PBE+D3 predicts that Na$_2$W$_2$O$_7$ (#64) (remark: D3 may have made this false; of the electrons alone, at long wavelengths) has a RI of 1.80 and a Δn of 0.226.
r2SCAN+rVV10 gives Ca$_2$AlTaO$_6$ (#14) a volume of 11.0 Å^3/atom.
vdW-DF3-opt2 gives CrS (C2/c) a volume of 13.8 Å^3/atom. In the lab, CrS (P63/mmc) shows a volume of 14.81 Å³/atom (diffraction).
r2SCAN0 gives zinc-blende AlAs (F-43m) (remark: of the electrons alone, at long wavelengths) a RI of 2.75 and a Δn of 0.000. As measured, AlAs (F-43m) has a refractive index of 3.2 (zincblende, 298 K).
r2SCAN+D3 gives Eu$_2$W$_3$O$_{12}$ (#15) a theoretical band gap of 0.67 eV.
r2SCAN+D4 gives La$_3$Ni (#62) a ΔE$_f$ of -0.16 eV atom⁻¹. Measurements on it find a formation enthalpy of -52.1 kJ/mol, or -0.135 eV/atom.
LC-ωPBE predicts that alpha-SnSe (Pnma) (on the r2SCAN+rVV10 structure) has a theoretical band gap of 4.68 eV. As measured, it has a band gap of 0.94 eV (orthorhombic Pnma layered, powder, 300 K, diffuse reflectance).
r2SCANh gives TiMn$_2$ Laves phase (remark: in its own antiferromagnetic order) a magnetization M of 0.00 μ_B/atom.